{"formula": "MoReSe4", "sg": "Cm", "case": "sheet, 2 layers", "xc": "optB88-vdW", "density of states within about 0.2 eV of the Fermi level [states/eV per atom]": 0.429}
{"formula": "marcasite FeTe2", "sg": "Pnnm", "xc": "GGA-PBEsol", "volume [Å³ per atom]": 20, "measured": "volume 21.44 Å³/atom (diffraction)"}
{"formula": "nickel monosilicide (NiSi)", "sg": "Pmmn, No. 59", "case": "(010) surface plane, 11.5-Å-thick slab", "xc": "vdW-DF2", "density of states within about 0.2 eV of the Fermi level [states/eV per atom]": 0.367}
{"formula": "Al4Se3S", "sg": "P3m1", "case": "neutral Al vacancy (site 2 of 4), 32-atom cell", "xc": "LDA", "remark": "doubtful: the moment doesn't fit the electron count, so bands are partly filled on this k-mesh", "theoretical widest gap near the Fermi level [eV]": 0.519, "theoretical gap between filled and empty levels [eV]": 0.000}
{"formula": "1T-SnSSe", "case": "freestanding sheet, N = 2 layers", "xc": "vdW-DF2", "remark": "doubtful", "ionization potential [eV]": 6.5}
{"formula": "SnGe2SiO8", "sg": "C2/m, No. 12", "case": "neutral Si on the Ge site, 36-site supercell, all Δμ = 0 relative to the elemental phases", "xc": "SCAN", "remark": "doubtful: it includes the strain energy of another functional's geometry", "formation energy [eV]": -2.8}
{"formula": "PtCuGaAs", "sg": "P3m1", "case": "(11-20) surface, 3.8 Å film", "xc": "GGA-PBEsol", "mean distance to the nearest neighbour [Å]": 2.454, "distance between the film's outermost nuclei [Å]": 2.802, "shortest distance between two atoms [Å]": 2.432}
{"formula": "Al3NPSb", "sg": "Cm", "case": "(010) surface, 5.4 Å film", "xc": "GGA-PBEsol", "theoretical smallest direct gap [eV]": 0.450}
{"formula": "Ge2TeSSe2", "case": "freestanding sheet", "xc": "r²SCAN", "density of states within about 0.4 eV of the Fermi level [states/eV per atom]": 0.284}
{"formula": "InGaPAs", "sg": "Cm, No. 8", "case": "substitutional Hg impurity at the In site (next to 1 As and 3 P), 1 out of 9", "xc": "GGA-PBE", "lattice constant a [Å]": 13.70, "lattice constant b [Å]": 4.120, "lattice constant c [Å]": 11.72, "mean distance from the doped site to its 4 nearest neighbours [Å]": 2.568, "change in volume per atom [%]": -0.237}
{"formula": "(110) zinc-blende magnesium selenide surface", "sg": "F-43m, No. 216", "case": "10.5-Å-thick slab", "xc": "rSCAN", "surface energy [J/m²]": 0.5}
{"formula": "TiW2NiGe8", "sg": "Pm, No. 6", "xc": "GGA-PBE", "mean distance from W to its 9 nearest neighbours [Å]": 2.686}
{"formula": "SnSi5", "sg": "P3m1, No. 156", "case": "substitutional Mg impurity at the Si site (site 2 of 5), 1 out of 20", "xc": "LDA", "substitution energy [eV]": 1.5}
{"formula": "(11-20) LaY4N5 surface", "sg": "R-3m, No. 166", "case": "5.3-Å-thick slab", "xc": "GGA-PBE", "mean distance to the nearest neighbour [Å]": 2.342, "distance between the film's outermost nuclei [Å]": 3.575, "shortest distance between two atoms [Å]": 2.234}
{"formula": "(111) vacancy-ordered double perovskite Rb2WCl6 surface", "case": "22.7-Å-thick slab", "xc": "r²SCAN+rVV10", "remark": "doubtful: it includes the strain energy of another functional's geometry", "surface energy [J/m²]": 0.2}
{"formula": "Mg2GeHfO6", "sg": "R3", "case": "Ga substituting for Hf, 1 in 4", "xc": "r²SCAN+D3(BJ)-ATM", "net spin moment of the cell [μB]": 1, "largest spin moment on one atom [μB]": 0.103}
{"formula": "ScZr3Si4", "sg": "Imm2, No. 44", "xc": "WC", "volume [Å³ per atom]": 17}
{"formula": "NbWS4", "sg": "P-6m2, No. 187", "case": "substitutional Sb impurity at the Nb site, 1 out of 4", "xc": "PET-OMat-S (machine-learned potential)", "remark": "doubtful: it includes the strain energy of another functional's geometry", "substitution energy [eV]": 4.8}
{"formula": "Co2Ni2Si7Ge", "sg": "Fmm2", "case": "neutral Si vacancy (site 3 of 5), 24-atom cell", "xc": "GGA-PBEsol", "density of states within about 0.4 eV of the Fermi level [states/eV per atom]": 0.339}
{"formula": "HfGeTi2O8", "sg": "P3, No. 143", "xc": "PBEsol+U", "volume [Å³ per atom]": 25}
{"formula": "GaAlNAs", "sg": "P3m1, No. 156", "case": "neutral Ga vacancy, 36-site supercell, all Δμ = 0 relative to the elemental phases", "xc": "GGA-PBE", "formation energy [eV]": 1.0}
{"formula": "2H-molybdenum diselenide", "case": "substitutional Nb impurity at the Mo site, 25% Nb-doped, under +3% (0001) epitaxial strain", "xc": "PBE+D3(BJ)", "remark": "doubtful: the moment doesn't fit the electron count, so bands are partly filled on this k-mesh", "theoretical gap between filled and empty levels [eV]": 0.000}
{"formula": "Ge8S4TeSe3", "sg": "Cm, No. 8", "xc": "LDA", "mean electron effective mass [electron masses]": 0.30}
{"formula": "In4Al2As3Sb3", "sg": "P1, No. 1", "case": "neutral Sb on the In site (site 4 of 4), 24-site supercell, all Δμ = 0 relative to the elemental phases", "xc": "LDA", "remark": "doubtful: it includes the strain energy of another functional's geometry", "formation energy [eV]": 1.3}
{"formula": "Ta2Nb2C3N", "sg": "Cmm2", "xc": "GGA-PBE", "mean distance from C to its 6 nearest neighbours [Å]": 2.262}
{"formula": "NbWMo2Se8", "sg": "Pmm2, No. 25", "xc": "r²SCAN", "density of states within about 0.4 eV of the Fermi level [states/eV per atom]": 0.254}
{"formula": "(100) InPb4Te5 surface", "sg": "I4/mmm, No. 139", "case": "6.8-Å-thick slab", "xc": "r²SCAN+SOC", "remark": "doubtful", "density of states within about 0.2 eV of the Fermi level [states/eV per atom]": 0.307}
{"formula": "In8Ga2PNAs8", "sg": "C2, No. 5", "xc": "LDA", "formation energy [eV per atom]": -0.2}
{"formula": "CaCdF4", "sg": "R-3m, No. 166", "xc": "HSE06@PBE", "theoretical smallest direct gap [eV]": 6.831}
{"formula": "(100) GaAl2PAs2 surface", "sg": "I-4m2, No. 119", "case": "8.0-Å-thick slab", "xc": "GGA-PBE", "ionization potential [eV]": 5.3}
{"formula": "(0001) ilmenite-type zinc metastannate surface", "case": "9.4-Å-thick slab", "xc": "GGA-PBEsol", "surface energy [J/m²]": 0.5}
{"formula": "NbReS3Te", "sg": "P3m1, No. 156", "case": "substitutional Bi impurity at the Te site, 1 out of 4", "xc": "rev-vdW-DF2", "remark": "doubtful: the average over energy may be far from the value at the Fermi level itself, and can even change the other way", "density of states within about 0.4 eV of the Fermi level [states/eV per atom]": 0.555}